Calculated properties

We ran HSE06 on Cu2CdSiS3Se in Cm and found that its computed band gap is 2.12 eV. When Hf3S5Se in Cm is calculated with PBEsol0, the computed band gap is 2.25 eV. In the lab, Hf3S5Se (alloy, P-3m1) shows a band gap of 1.73 eV (300 K, optical absorption edge). When C32H30O8S2 in P-1 is calculated with rVV10, the computed band gap is 0.71 eV. We ran LDA on CsNaTa2O6 in Amm2 and found that its computed band gap is 2.21 eV. When Sn3Zr2SSe9 in P3m1 (uniaxially strained by +3% along [11-20]) is calculated with GLLB-SC, the computed band gap is 0.78 eV. We ran LDA on Nb4Co3 in P6/mmm and found that its computed band gap is 0.00 eV. When SrTa2O6 in P4/mmm (+2% biaxial strain in the (001) plane) is calculated with r2SCAN, the computed band gap is 2.54 eV. In experiments on unstrained SrTa2O6 (orthorhombic, Pnma), the band gap is 4.4 eV. We ran WC on Cs2NaGaBr6 in Fm-3m (on the lattice of Cs2NaInBr6) and found that its computed band gap is 1.46 eV. When ZrS3 in P21/m is calculated with SCAN0, the computed band gap is 2.93 eV. In the lab, ZrS3 (P21/m) shows an optical gap of 2.17 eV (monoclinic, single crystal, optical transmission). When RbGaHf2O6 in P4/mmm (+4.5% (110) biaxial strain) is calculated with HSE06@PBE, the computed band gap is 3.03 eV. When TiCu2Al in P63/mmc (-1.5% (0001) biaxial strain) is calculated with PBEsol, the computed band gap is 0.00 eV. When SrPbGe2O6 in Fm-3m (-0.75% uniaxial strain along [111]) is calculated with rSCAN, the computed band gap is 0.50 eV.